Simulation summary

Calculations on C40 VSi2 in P6422, no. 181 with PET-OMAD-S (machine-learned potential) yield a cell volume per atom of 12.4 Å3/atom. As measured, it has a volume of 12.82 Å³/atom (diffraction).
With r2SCAN+D3(BJ), we obtain for TiSn3S6Te2 in P3m1, no. 156 (ε_[11-20] = -1.5%, uniaxial) a cell volume per atom of 24.1 Å3/atom.
Calculations on BaAl2O4 in C2, no. 5 with DFT-PBEsol yield a cell volume per atom of 14.8 Å3/atom. When BaAl2O4 (P6322) is measured, the volume is 14.82 Å³/atom (diffraction).
With DFT (LDA), we obtain for chalcopyrite CuInSe2 in I-42d, no. 122 a cell volume per atom of 24.0 Å3/atom. In experiments on it, the volume is 24.26 Å³/atom (diffraction).
Calculations on NaGaH2 in Cmcm, no. 63 with DFT-r2SCAN yield a cell volume per atom of 14.3 Å3/atom.
With AM05, we obtain for Na2HgGeSe4 in I-42m, no. 121 a cell volume per atom of 24.8 Å3/atom.
With N12, we obtain for TaRhSn in F-43m (+4.5% biaxial strain in the (001) plane) a cell volume per atom of 20.0 Å3/atom.
Calculations on TiRu3 in Pm-3m with DFT-r2SCAN yield a cell volume per atom of 14.0 Å3/atom.